Simulation summary

Crystal & Symmetry & System & Method & Remark & Result & measured \\
\hline
CuZr & R-3m & - & DFT-PBE & - & density of states within about 0.4 eV of the Fermi energy 1.108 states/eV per atom & - \\
Sn$_2$SiGe$_3$(11-20) surface & P3m1 & 8.4 Å film, hydrogen-capped & DFT-PBEsol & - & z$_{max}$ − z$_{min}$ of the non-H nuclei in the slab 6.436 Å; d$_{min}$ (non-H atoms only) 2.391 Å & - \\
alpha-tantalum metal(1 1 1) surface & - & 8.5 Å film & DFT-PBEsol & - & work function 3.9 eV & work function 4 eV (bcc, single crystal, (111) face, thermionic emission) \\
rutile-type zirconium oxide & P4$_2$/mnm & Hf replacing Zr (HfZr), 1 in 8 & DFT-r2SCAN & - & a-axis length 4.864 Å; c-axis length 3.253 Å; average of the 6 shortest interatomic distances from the doping site 2.092 Å; relative change in mean atomic volume -0.295 % & - \\
SrCaOsH6 & F-43m & (110) surface, 10.4 Å film & DFT-PBEsol & - & electron affinity χ 2.0 eV & - \\
Bi$_2$Sb$_2$SeTe$_5$ & - & Ge replacing Sb (GeSb) in a sheet, 1 in 4 & DFT-PBEsol & doubtful & energy of substitution 0.6 eV & - \\
Sn$_3$SSe$_5$ & P3m1 & neutral S-on-Se antisite (SSe) (site 2 of 5), 36-atom cell, from the pure elements & PBE+D3(BJ) & - & formation enthalpy -0.3 eV & - \\
In3Ga3Se4Te2 & - & sheet & DFT-r2SCAN & doubtful & electron affinity χ 4.0 eV & - \\
In$_3$Al$_2$As$_4$Sb & P1 & - & DFT-PBEsol & - & a-axis length 4.257 Å; b-axis lattice constant 7.367 Å; c-axis length 9.496 Å; calculated density 5.013 g/cc; mean nearest-neighbour distance 2.550 Å; mean bond length at the Sb site for 4-fold coordination 2.688 Å & - \\
TiC & P63/mmc & (10-10) surface, 12.4 Å film & vdW-DF-cx & - & work function 3.5 eV & TiC (Fm-3m): work function 3.35 eV (apparent (Richardson) work function, thermionic emission) \\
LaCoO$_3$ (lanthanum cobalt oxide) & R-3c & - & DFT-PBEsol & - & a-axis length 5.403 Å; c-axis length 12.82 Å; calculated density 7.559 g/cc; mean nearest-neighbour distance 2.010 Å; shortest interatomic distance d$_{min}$ 1.917 Å & a = 3.824 Å (perovskite), density 7280 kg/m³ (298 K, theoretical density from lattice constants) \\
ScInN$_2$(11-20) surface & P3m1 & 5.3 Å film & HSEsol & - & electron affinity χ 3.3 eV & - \\
NbO & Pm-3m & N substituting for O, 1 in 12 & DFT-PBEsol & - & energy of substitution 1.8 eV & - \\
HgZnSeTe & R3m & neutral interstitial Te (Te$_{i}$), 28-atom cell & DFT-HSE06 & - & calculated widest gap in the density of states around E$_F$ 1.312 eV; calculated electronic gap between occupied and empty levels 1.312 eV & - \\
Ca$_3$Ag$_3$As$_2$P & P-62m & - & PBE+D3(BJ) & doubtful: it includes the strain energy of another functional's geometry & energy of mixing ΔE$_{mix}$ (reference states: CaAgAs and CaAgP, both in space group P-62m) 5.106 meV atom⁻¹ & - \\
Mg$_3$ZnO$_4$(1 0 0) surface & I4/mmm & 4.3 Å film & DFT (LDA) & doubtful: it includes the strain energy of another functional's geometry & γ$_{surf}$ 1.3 J m-2 & - \\
LiGaO2 & P4/mmm & - & HSE06@PBE & - & calculated E$_{gap}$ 2.4 eV & LiGaO2 (Pna21): band gap 5.6 eV (powder, optical band gap) \\
orthorhombic MgGeN2 & Pna21 & (100) surface, 13.7 Å film & DFT-PBEsol & - & γ$_{surf}$ 1.8 J m-2 & - \\
germanium-III(0 0 1) surface & - & 8.8 Å film, hydrogen-capped & DFT-PBEsol & - & z$_{max}$ − z$_{min}$ of the non-H nuclei in the slab 7.245 Å; d$_{min}$ (non-H atoms only) 2.421 Å & - \\
NiPt(11-20) surface & R-3m & 5.3 Å film & PET-OMat-S (machine-learned potential) & - & γ$_{surf}$ 2.2 J m-2 & - \\
GeSiC$_2$ & P3m1 & neutral Ge-on-C antisite (GeC) (next to 4 Si), 32-atom cell, from the pure elements & DFT-r2SCAN & doubtful: it includes the strain energy of another functional's geometry & formation enthalpy 4.8 eV & - \\
LiCrSi$_2$O$_6$ & C2/c & - & DFT-HSE06 & - & calculated widest gap in the density of states around E$_F$ 4.977 eV; calculated electronic gap between occupied and empty levels 4.977 eV; highest spin moment of any atom 2.421 Bohr magnetons & LiCrSi2O6 (monoclinic pyroxene, low-temperature, P21/c): ordered moment 2.06 μB (powder, for Cr, neutron diffraction) \\
W3Mo2 & C2/m & (110) surface, 12.6 Å film & DFT-PBEsol & - & γ$_{surf}$ 3.6 J m-2 & - \\
HfB$_2$ (hafnium diboride) & P-3m1 & La replacing Hf (LaHf), 1 in 18 & PET-MAD-S 1.6 (machine-learned potential) & - & energy of substitution 4.2 eV & - \\
cubic BaSnO3 & Pm-3m & - & SevenNet-l3i5 (machine-learned potential) & - & average volume per atom 15 Å³/atom & volume 13.87 Å³/atom (diffraction) \\
LiCa$_4$GaAs$_4$(0 1 0) surface & Cm & 4.2 Å film & DFT-PBE & - & electron affinity χ 3.4 eV & - \\
Ti$_2$NbTa$_2$C$_5$ & C2/m & neutral C vacancy (VC) (next to 1 Nb, 2 Ta and 3 Ti), 30-atom cell, from the pure elements & DFT-r2SCAN & doubtful: it includes the strain energy of another functional's geometry & formation enthalpy 0.7 eV & - \\
In$_3$PAs$_2$(0 1 0) surface & Imm2 & 19.0 Å film & DFT (LDA) & - & mean nearest-neighbour distance 2.546 Å; vertical distance between the film's topmost and bottommost nuclei 17.36 Å; shortest interatomic distance d$_{min}$ 2.495 Å & - \\
PtNi2Cu2Al5 & P3m1 & - & SevenNet-l3i5 (machine-learned potential) & without LO-TO splitting & highest phonon wavenumber at q = 0 (without LO–TO splitting) 380 cm⁻¹ & - \\
InAlSb$_2$ & P-4m2 & - & DFT-r2SCAN & - & calculated widest gap in the density of states around E$_F$ 0.929 eV; calculated electronic gap between occupied and empty levels 0.929 eV & - \\
AuCu$_2$(11-20) surface & P-3m1 & 6.8 Å film & DFT-PBE & - & γ$_{surf}$ 1.1 J m-2 & - \\
RuFe(1 1 0) surface & Pm-3m & 6.3 Å film & DFT-PBE & - & γ$_{surf}$ 2.3 J m-2 & - \\